Calculated properties

1. tetragonal InBi (P4/nmm, no. 129), -2.4% (100) biaxial strain: LDA calculated electronic band gap 0.0 eV
2. orthorhombic Mg$_3$YTe$_4$ (Cmmm, no. 65): HSE06 DOS within ~0.2 eV of E$_F$ 0.283 states/eV per atom
3. hexagonal Hf$_4$C$_2$TeSe (P$\bar{6}$m2, no. 187): SevenNet-l3i5 (machine-learned potential) polycrystalline shear modulus in the Voigt-Reuss-Hill approximation 62.91 GPa, Hill-averaged Young's modulus 167.0 GPa, elastic stiffness c11 250.3 GPa, elastic stiffness c12 109.9 GPa, elastic stiffness c13 122.0 GPa, elastic stiffness c33 243.0 GPa
4. triclinic C$_4$H$_5$N$_3$O$_2$ (P1, no. 1), at a pressure of 6 GPa: r2SCAN+D3(BJ) cell parameter a 3.395 angstrom, unit-cell edge length b 5.328 angstrom, ρ$_{calc}$ 1.990 g/cm³, avg. NN distance r$_{NN}$ 1.167 angstrom, smallest first-neighbour distance of hydrogen 1.074 angstrom, maximum first-shell H–neighbour separation r$_{max}$ 1.083 angstrom; vs experiment: C4H5N3O2 (P1): a = 3.898, b = 5.723, c = 6.267 Å (single crystal, 104.8 K, single-crystal X-ray diffraction, on the paper's own axes)
5. tetragonal InSc$_2$CSn (P4/mmm, no. 123): r2SCAN ρ$_{calc}$ 5.837 g/cm³, avg. NN distance r$_{NN}$ 2.470 angstrom, cell parameter a 4.585 angstrom, lattice parameter c 4.539 angstrom, In-site bond length averaged over the 2 nearest neighbours 2.270 angstrom
6. rhombohedral ZrNb$_3$Os (R3m, no. 160): WC DOS within ~0.2 eV of E$_F$ 0.891 states/eV per atom
7. triclinic C$_{12}$H$_{12}$N$_2$O$_2$ (P$\bar{1}$, no. 2), at a pressure of 3 GPa: B3PW91 calculated smallest direct gap 2.453 eV
8. trigonal CaCd$_2$P$_2$ (P$\bar{3}$m1, no. 164), +1% (0001) biaxial strain: PBEsol energy difference ΔE with respect to the unstrained lattice 1.704 meV atom⁻¹, half-trace of the in-plane stress tensor (compression negative) 1.421 GPa
9. monoclinic BiO$_2$ (C2/c, no. 15), +1.5% (100) biaxial strain: HSE06 calculated smallest direct gap 2.388 eV, energy difference ΔE with respect to the unstrained lattice 1.304 meV atom⁻¹, half-trace of the in-plane stress tensor (compression negative) 1.732 GPa; vs experiment: unstrained BiO2 (C2/c): optical gap 2.0 eV (at an unstated temperature)
10. Mg3BN3 (P4/mmm), +2% biaxial strain in the (001) plane: TASK calculated electronic band gap 1.4 eV
11. monoclinic C$_4$H$_3$N$_3$ (Pc, no. 7), under uniaxial strain of +4.5% in the [001] direction: HSE06+D3 (remark: doubtful) harmonic mean of the directional hole effective masses 5.861 mₑ
12. Rb2TlPO4 (Imm2): MACE-MPA-0 (machine-learned potential) (remark: without LO-TO splitting) ω$_{max}$(Γ) 948 cm⁻¹
13. Rh2O3(II)-type Fe$_2$O$_3$, under uniaxial strain of +1% in the [100] direction: r2SCAN maximum local spin moment 4.177 μ_B, energy difference ΔE with respect to the unstrained lattice 0.519 meV atom⁻¹, uniaxial stress (+ tensile, − compressive) 1.901 GPa; vs experiment: unstrained Fe2O3 (α, corundum, R-3c): ordered moment 5 μB (for Fe, approximate, neutron diffraction)
14. Fe2CoPt3 (Cmmm), at 20 GPa: r2SCAN maximum first-shell Pt–neighbour separation r$_{max}$ 2.649 angstrom, ΔV/V -7.223 %
15. tetragonal Pd$_4$In$_3$ (I4/mmm, no. 139): MACE-MPA-0 (machine-learned potential) elastic stiffness c44 33.12 GPa, Hill-averaged Poisson ratio 0.406
16. tetragonal Ir$_2$Pt$_2$Ni$_3$Al$_7$ (P4/mmm, no. 123): PBEsol E$_{form}$ -0.8 eV per atom
17. hexagonal TlHgNO$_3$Cl$_2$ (P6$_3$/mmc, no. 194): r2SCAN ρ$_{calc}$ 5.575 g/cm³, avg. NN distance r$_{NN}$ 1.923 angstrom, cell parameter a 5.670 angstrom, lattice parameter c 11.51 angstrom, Tl-site bond length averaged over the 12 nearest neighbours 3.414 angstrom
18. rhombohedral Rb$_2$CaSe$_2$O$_8$ (R$\bar{3}$m, no. 166), -1.5% (0001) biaxial strain: HSE06+BSE exciton binding energy (lowest direct state) 1.739 eV, refractive index at 589 nm including excitonic effects 1.751
19. cubic CaZn$_7$O$_{12}$ (Im$\bar{3}$, no. 204), +1% (001) biaxial strain: r2SCAN volume 10 Å^3/atom
20. orthorhombic ZnCoO$_2$ (Pmmm, no. 47): rigid-ion Morse (force field) (remark: doubtful) θ$_D$ from the mean sound velocity 603.2 K
21. triclinic C$_{14}$H$_4$Br$_{10}$ (P$\bar{1}$, no. 2), at a pressure of 2 GPa: rVV10 harmonic mean of the directional hole effective masses 2.398 mₑ
22. cubic Cs$_3$SO$_4$H (P$\bar{4}$3m, no. 215), under uniaxial strain of -1% in the [111] direction: PBEsol harmonic mean of the directional hole effective masses 0.498 mₑ, energy difference ΔE with respect to the unstrained lattice 0.296 meV atom⁻¹, uniaxial stress (+ tensile, − compressive) -0.284 GPa
23. TaNb2W4Mo (R-3m): BLYP calculated electronic band gap 0.0 eV
24. RhNi7 (Fm-3m), -2.4% biaxial strain in the (001) plane, other dimensions held: PET-OMat-S (machine-learned potential) energy difference ΔE with respect to the unstrained lattice 19.51 meV atom⁻¹, half-trace of the in-plane stress tensor (compression negative) -12.39 GPa
25. tetragonal Pb$_2$ZnGe$_2$O$_7$ (P$\bar{4}$2$_1$m, no. 113): r2SCAN electron effective mass m* 0.40 mₑ
26. trigonal Ti$_4$ZrS$_{10}$ (P$\bar{3}$m1, no. 164): optB88-vdW (remark: doubtful: the gap is so narrow that the bands may be crossed or inverted) calculated smallest direct gap 0.428 eV
27. orthorhombic GaB$_2$Sb$_3$ (Imm2, no. 44): CAM-B3LYP calculated electronic band gap 3.2 eV
28. rhombohedral NaCl (R3m, no. 160): r2SCAN volume 29 Å^3/atom; vs experiment: NaCl (Fm-3m): volume 22.43 Å³/atom (diffraction)
29. rhombohedral Rh$_3$Ni$_2$ (R$\bar{3}$m, no. 166): revTPSS DOS within ~0.2 eV of E$_F$ 1.585 states/eV per atom, electron spin polarization in an energy window around E$_F$ -21.33 %, maximum local spin moment 0.664 μ_B
30. monoclinic Sn$_4$GeSi$_3$ (Cm, no. 8), +0.8% (001) biaxial strain: SevenNet-0 (machine-learned potential) volume 28 Å^3/atom
31. Cu2InSn (Pmmn), started as Pmmn: PET-OMat-S (machine-learned potential) E$_{form}$ 0.0 eV per atom
32. rhombohedral Mg$_4$Pd$_3$Au (R$\bar{3}$m, no. 166): optB88-vdW E$_{form}$ -0.8 eV per atom